Al₂As₃In (Pmn2₁), (100) surface plane, 8.2 Å thick
functional: DFT-HSE06
calculated lowest direct band-gap energy E_dir: 2.158 eV

Cd₃S₂Te (P6₃mc), (10-10) surface plane, 3.7 Å thick
functional: HISS
calculated lowest direct band-gap energy E_dir: 2.545 eV

K2ZrF6 (C2/c)
functional: DFT-HSE06
calculated lowest direct band-gap energy E_dir: 8.121 eV

BiO₆ScSr₂ (R-3)
functional: DFT-HSE06
calculated lowest direct band-gap energy E_dir: 3.967 eV

orthorhombic lanthanum tantalate, (110) surface plane, 3.8 Å thick
functional: GAM
calculated lowest direct band-gap energy E_dir: 3.479 eV

thallium chloride (TlCl) (Fm-3m), (001) surface plane, 19.0 Å thick
functional: DFT-HSE06
calculated lowest direct band-gap energy E_dir: 3.700 eV
experiment: bulk TlCl (Pm-3m): smallest direct gap = 3.42 eV

PbSnTe₂ (Amm2)
functional: HSE06@PBE
calculated lowest direct band-gap energy E_dir: 1.044 eV

As₄GaIn₃ (P3m1), (11-20) surface plane, 10.5 Å thick
functional: DFT-HSE06
calculated lowest direct band-gap energy E_dir: 1.494 eV
experiment: bulk In0.75Ga0.25As (alloy, F-43m): band gap = 0.57 eV (12 K, band-to-band photoluminescence peak)

FrRb4H5 (Immm), (100) surface, 8.5 Å film
functional: rSCAN
calculated lowest direct band-gap energy E_dir: 2.780 eV

SnZrS3 (Pnma), (010) surface, 5.5 Å film
functional: HISS
calculated lowest direct band-gap energy E_dir: 2.806 eV
experiment: bulk SnZrS3 (Pnma): band gap = 1.16 eV (powder, optical measurement)

K2PbSnAs2 (P3m1)
functional: TM
calculated lowest direct band-gap energy E_dir: 0.563 eV

CdGeK₂Se₄ (I-42m), (100) surface plane, 11.9 Å thick
functional: r²SCAN+D3(BJ)
calculated lowest direct band-gap energy E_dir: 2.403 eV

F₃In₂ (C2/m), (010) surface plane, 6.5 Å thick
functional: DFT-PBEsol
calculated lowest direct band-gap energy E_dir: 1.409 eV

MgZn2Te3 (C2221), (110) surface, 11.8 Å film
functional: DFT-HSE06
calculated lowest direct band-gap energy E_dir: 2.811 eV

Hf₃S₂Se₆Zr (Pm), nanosheet, 1L nanosheet
functional: r²SCAN+D3(BJ)
calculated lowest direct band-gap energy E_dir: 1.024 eV

Rb2CdF4 (I4/mmm), (001) surface, 20.7 Å film
functional: DFT-r2SCAN
calculated lowest direct band-gap energy E_dir: 5.430 eV

AsGa₄NP₂ (Cm), (010) surface plane, 9.3 Å thick
functional: HSE12
calculated lowest direct band-gap energy E_dir: 2.187 eV

SrPo (Fm-3m)
functional: DFT (LDA)
calculated lowest direct band-gap energy E_dir: 1.464 eV

GeO (Pmn21), sheet, 1 layer
functional: HISS
calculated lowest direct band-gap energy E_dir: 4.345 eV

Al₂O₆W (P-31m)
functional: revTPSS
calculated lowest direct band-gap energy E_dir: 2.899 eV

HfS₃Se₃Zr₂ (Cm), nanosheet, 1L nanosheet
functional: rev-vdW-DF2
calculated lowest direct band-gap energy E_dir: 0.766 eV

BaO₃Pd (C2/m), (110) surface plane, 9.7 Å thick
functional: HISS+SOC
calculated lowest direct band-gap energy E_dir: 4.238 eV

perovskite calcium titanate (Pnma), (001) surface plane, 10.7 Å thick
functional: HSEsol
calculated lowest direct band-gap energy E_dir: 4.182 eV
experiment: bulk CaTiO3 (orthorhombic perovskite, Pnma): smallest direct gap = 3.5 eV (Gamma-Gamma, approximate)

CdGeSe₄Tl₂ (I-42m), (001) surface plane, 16.7 Å thick
functional: DFT-HSE06
calculated lowest direct band-gap energy E_dir: 0.462 eV
experiment: bulk CdGeSe4Tl2 (tetragonal, I-42m): band gap = 1.71 eV

Br₆LiRb₂Rh (P-3m1), (10-10) surface plane, 6.3 Å thick
functional: HSE12s+SOC
calculated lowest direct band-gap energy E_dir: 3.330 eV

SnAs (R3m), sheet, 3 layers
functional: HSEsol+SOC
calculated lowest direct band-gap energy E_dir: 0.801 eV

Cl₆GeScTl, (11-20)-oriented film, film thickness ~10 Å, plane indexed on the ordered lattice, Br replacing the outermost Cl atoms
functional: DFT-r2SCAN
calculated lowest direct band-gap energy E_dir: 3.358 eV

GeSi3 (Pmmn), (001) surface, 21.9 Å film, hydrogen-capped
functional: DFT-HSE06
calculated lowest direct band-gap energy E_dir: 1.342 eV

wolframite-type MgMoO4 (P2/c), (110) surface, 10.9 Å film
functional: DFT-HSE06
calculated lowest direct band-gap energy E_dir: 4.291 eV
experiment: bulk MgMoO4 (C2/m): band gap = 4.97 eV (single crystal, optical absorption edge)

zirconium pyrophosphate (ZrP₂O₇) (Pnnm), (001) surface plane, 5.4 Å thick
functional: DFT-r2SCAN
calculated lowest direct band-gap energy E_dir: 4.185 eV

BeCN₂ (I-4m2), (100) surface plane, 8.9 Å thick
functional: DFT-HSE06
calculated lowest direct band-gap energy E_dir: 5.550 eV

Mo₄SSe₇ (R3m)
functional: GW (G0W0 from r²SCAN)
calculated lowest direct band-gap energy E_dir: 1.768 eV